Simulation summary

| Crystal | Symmetry | Case | lab value | Method | Remark | Result |
|---|---|---|---|---|---|---|
| TeAsI | #11 | - | - | SCAN | doubtful: it includes the strain energy of another functional's geometry | ΔE_f -0.21 eV atom⁻¹ |
| KMn2F7 | #65 | - | - | r²SCAN | - | a 6.107 Å |
| ZrNAt | Pmmn | - | - | r2SCAN+D3(BJ) | - | ΔE_f -1.69 eV atom⁻¹ |
| AuTl | Pnma | - | - | r2SCAN+SOC | - | ΔE_f -0.01 eV atom⁻¹ |
| RbMgLiTe2 | #119 | - | - | PBEsol | - | lowest optical-branch frequency at the BZ center (negative for an imaginary mode) 51.29 cm^-1; average high-frequency dielectric constant 5.080; long-wavelength index of refraction (isotropic average) 2.254; birefringence n_∥ − n_⊥ relative to the optic axis -0.072 |
| MnFe3 | Pmmn | - | - | PBEsol | - | net magnetization 0.00 μ_B/atom |
| discandium carbide (Sc2C) | #164 | (0001)-plane biaxial strain: -2.25%, cell clamped out of plane | - | HSEsol | - | electronic DOS in a window of about ±0.2 eV centered on the Fermi energy 0.499 states/eV per atom; average v_F 2.742 10⁵ m/s; strain energy E_s 15.62 meV/atom; ⟨σ_∥⟩ (tension positive) -6.713 GPa |
| NbIr3 | #194 | - | NbIr3 (Pm-3m): volume 14.72 Å³/atom (diffraction) | HISS+SOC | - | V/N 14.5 Å³ per atom |